Computed values

When γ-copper monobromide (F-43m, cubic) is calculated with DFT (r2SCAN), the V/N is 22.9 A^3/atom. Experimentally, it has a volume of 23.03 Å³/atom (diffraction). When WHf2ZrS5Se3 (Pm, monoclinic) is calculated with rev-vdW-DF2 (remark: doubtful: it includes the strain energy of another functional's geometry), the formation energy per atom is -1.24 eV atom⁻¹. When VReSe4 (P-6m2, hexagonal) is calculated with DFT (r2SCAN), the N(E) within ~0.2 eV of EF is 0.558 states/eV per atom, the degree of spin polarisation around EF is 17.36 % and the maximum site-projected spin moment is 0.912 μB. We ran DFT (PBEsol) on Na9Ga4 (Cmcm) (+1% biaxial strain in the (001) plane) (remark: doubtful) and found that its N(E) within ~0.4 eV of EF is 0.414 states/eV per atom. We ran DFT (PBEsol) on HfPb5C3Ge3 (P3m1, trigonal) and found that its N(E) within ~0.4 eV of EF is 0.485 states/eV per atom. When RuPdNi2Ge4 (Pm, monoclinic) is calculated with DFT (LDA), the N(E) within ~0.2 eV of EF is 0.368 states/eV per atom. We ran DFT (PBE) on Fe3In (Pm-3m) and found that its N(E) within ~0.2 eV of EF is 0.520 states/eV per atom, its average Fermi velocity is 2.947 10⁵ m/s, its degree of spin polarisation around EF is -56.81 %, its shear modulus (VRH average) is 56.57 GPa, its VRH-averaged elastic modulus E is 150.6 GPa and its elastic stiffness coefficient c11 is 177.1 GPa. We ran DFT (PBEsol) on CdAlGaS4 (I-4, tetragonal) ((110)-plane biaxial strain: -2%) and found that its V/N is 21.6 A^3/atom. When PbGe (F-43m, cubic) is calculated with DFT (PBE), the a-axis lattice constant is 6.429 Å, the D_calc is 6.995 g/cm³, the ⟨dNN⟩ is 2.784 Å, the minimum distance from Pb to its nearest neighbors is 2.784 Å and the first-shell Pb bond distance (max.) is 2.784 Å. We ran DFT (PBEsol) on CrGe2S3 (Immm) and found that its a-axis lattice constant is 3.674 Å, its unit cell dimension b is 5.227 Å, its unit-cell edge length c is 11.07 Å, its D_calc is 4.585 g/cm³, its ⟨dNN⟩ is 2.546 Å and its minimum distance from Ge to its nearest neighbors is 2.603 Å. When Zr6NbN7 (R-3m) (-1.5% biaxial strain in the (0001) plane) is calculated with MACE-MPA-0 (machine-learned potential), the E(ε) − E(0) is 6.502 meV/atom and the mean in-plane stress (negative in compression) is -5.840 GPa. We ran DFT (PBEsol) on Mg6As2BiSb (Ama2, orthorhombic) (remark: doubtful: it includes the strain energy of another functional's geometry) and found that its energy relative to the Fmm2 ordering is 5.049 meV/atom. When ordered PbS0.25Se0.75 (Imma, orthorhombic) is calculated with DFT (PBE), the calculated energy gap is 0.21 eV. When beta-tin elemental silicon (+4.5% strain along [110], no Poisson relaxation) is calculated with DFT (PBE) (remark: without LO-TO splitting), the highest-frequency Γ mode without LO–TO splitting is 295 cm⁻¹. Experimentally, unstrained Si (diamond cubic, Fd-3m) has a highest zone-centre phonon of 520.4 cm⁻¹ (Raman spectroscopy). We ran DFT (LDA) on VO2 (P42/mnm) (on the lattice of SnO2) and found that its N(E) within ~0.2 eV of EF is 1.062 states/eV per atom, its degree of spin polarisation around EF is 99.98 % and its maximum site-projected spin moment is 1.110 μB. When ordered Pd2Ge0.5Si0.5 (P-6m2, hexagonal) is calculated with DFT (r2SCAN) (remark: doubtful: it includes the strain energy of another functional's geometry), the formation energy per atom is -0.42 eV atom⁻¹.